DFT results

formula  space group  case  lab value  theory  remark  result
WGeSi  No. 107  at 3 GPa  -  PET-OMat-S (machine-learned potential)  -  cell volume per atom 14.3 Å³/atom
Cd$_2$SSe  No. 129  at 1.5 GPa  -  rVV10  without LO-TO splitting  ω$_{max}$(Γ) 250 cm⁻¹
AgCuAl2  P-6m2  -  -  DFT (PBE)  -  a-axis lattice constant 2.907 angstrom; c-axis lattice parameter 8.432 angstrom; density 6.066 g/cm^3; mean nearest-neighbor separation 2.637 angstrom
CuZnCr4O8  I-4m2  +2.4% biaxial strain in the (100) plane  -  DFT (PBEsol)  -  electronic DOS in a window of about ±0.4 eV centered on the Fermi energy 0.363 states/eV per atom; near-E$_F$ spin polarization -13.06 %; largest local magnetic moment (spin contribution) 2.218 Bohr magnetons; E$_{strain}$ 9.331 meV atom⁻¹
TiO$_2$  No. 154  -0.8% biaxial strain in the (0001) plane  unstrained TiO2 (rutile, P42/mnm): highest zone-centre phonon 826 cm⁻¹ (Raman)  GFN1-xTB (tight binding)  without LO-TO splitting  ω$_{max}$(Γ) 847 cm⁻¹
GaIn$_4$As$_2$P$_3$  No. 119  -  -  DFT (PBEsol)  -  ΔH$_f$ -0.21 eV per atom
W$_2$SiN  No. 123  -  -  TPSS  -  electronic DOS in a window of about ±0.2 eV centered on the Fermi energy 0.780 states/eV per atom; mean magnitude of the group velocity on the Fermi surface 4.216 10⁵ m/s
CoNiF$_2$Cl$_2$  No. 65  -  -  rSCAN  -  magnetic moment 0.17 μ_B/atom
In3Ga3Al2N8  Cm  -1.5% biaxial strain in the (100) plane  -  DFT (PBE)  -  electron effective mass 0.12 m_0
Sn$_4$S$_3$Se  -  isolated sheet  -  rev-vdW-DF2  -  a-axis lattice constant 4.088 angstrom; lattice parameter b 4.346 angstrom; mean nearest-neighbor separation 2.649 angstrom; vertical height h between the lowest and highest atoms 8.513 angstrom
MnNb  No. 65  -  -  DFT (PBE)  -  magnetic moment 0.35 μ_B/atom
ZnMgO$_2$  No. 6  +1.5% shear strain between [001] and [010]  -  rigid-ion Morse (force field)  -  E$_{strain}$ 0.245 meV atom⁻¹; τ$_{shear}$ 0.440 GPa
In5As4Sb  I-4m2  +2.25% shear strain between [100] and [001]  -  DFT (LDA)  -  computed bandgap energy 0.00 eV
Ge$_3$SiO$_8$  No. 148  -  -  PBE+D3  -  computed min. direct gap 1.688 eV
HgCd$_4$S$_5$  No. 44  -  -  optB88-vdW  -  computed bandgap energy 0.65 eV
NbAgO$_3$  No. 227  -  NbAgO3 (Pbcm): volume 12.15 Å³/atom (292 K, diffraction)  DFT (r2SCAN)  -  cell volume per atom 14.1 Å³/atom
diamond (C)  -  +4.5% uniaxial strain along [001]  unstrained C (diamond, Fd-3m): electronic permittivity 5.5, refractive index 2.417 (visible light); unstrained C (graphite, P63/mmc): size of the birefringence 0.5 (single crystal)  DFT (PBE)  -  min. optical phonon freq. at Γ (imag. as negative) 1216 cm⁻¹; ⟨ε$_∞$⟩ 5.942; orientationally averaged refractive index in the long-wavelength limit 2.438; n$_e$ − n$_o$ 0.118
Zn$_6$HgPbS$_8$  No. 156  on the lattice of CdHgZn6S8  -  DFT (PBEsol)  -  electron effective mass 0.95 m_0
HgCdSe$_2$  No. 156  -  -  DFT (r2SCAN)  doubtful: the gap is so narrow that the bands may be crossed or inverted  computed min. direct gap 0.054 eV
SnZrPb$_2$O$_6$  No. 38  -  -  PET-OMAD-S (machine-learned potential)  -  relative energy vs. Imm2 ordering 14.16 meV atom⁻¹
SnIn$_4$SiO$_{10}$  No. 38  -  -  DFT (PBEsol)  -  electron effective mass 0.22 m_0
Cu3Te2  P4mm  -  -  DFT (PBEsol)  -  electronic DOS in a window of about ±0.2 eV centered on the Fermi energy 0.383 states/eV per atom
HfSiO4  R-3m  -  HfSiO4 (hafnon, I41/amd): density 6.97 g/cm³ (calculated from X-ray cell, synthetic)  DFT (r2SCAN)  -  density 8.113 g/cm^3; mean nearest-neighbor separation 1.942 angstrom; a-axis lattice constant 3.530 angstrom; c-axis lattice parameter 15.39 angstrom; mean distance d$_{avg}$ of the 8 nearest atoms from the Si site 2.016 angstrom
Al$_2$GaScAs$_4$  No. 123  -  -  DFT (r2SCAN)  -  electronic DOS in a window of about ±0.2 eV centered on the Fermi energy 0.297 states/eV per atom
YSc4InN6  P4mm  -  -  MACE-MPA-0 (machine-learned potential)  -  second-order elastic constant C$_{44}$ 139.8 GPa
FeSrSiO$_2$  No. 123  -  -  DFT (PBE)  -  magnetic moment 0.51 μ_B/atom
MoReS3Se  -  sheet, -0.5% biaxial strain in its plane  -  DFT (PBEsol)  doubtful  WF 4.26 eV
TaNb2WC4  Pmm2  -  -  DFT (r2SCAN)  -  electronic DOS in a window of about ±0.2 eV centered on the Fermi energy 0.584 states/eV per atom
hexagonal GdCl$_3$  -  -  -  DFT (PBEsol)  doubtful  reciprocal of the direction-averaged inverse hole effective mass 1.012 m_0
Ti$_2$Zr$_2$HfN$_5$  No. 139  +2.4% biaxial strain in the (110) plane, other dimensions held  -  revPBE  -  electronic DOS in a window of about ±0.2 eV centered on the Fermi energy 0.430 states/eV per atom
AuBe  Pm-3m  -  -  DFT (LDA)  -  electronic DOS in a window of about ±0.2 eV centered on the Fermi energy 0.230 states/eV per atom; mean magnitude of the group velocity on the Fermi surface 13.24 10⁵ m/s; G$_{VRH}$ 55.68 GPa; VRH Young's modulus 151.4 GPa; ΔE relative to P213 36.74 meV atom⁻¹
Mo$_3$TaSe$_8$  No. 187  +0.8% biaxial strain in the (0001) plane  -  PBE+D3(BJ)  -  out-of-plane strain normal to (0001) -0.275 %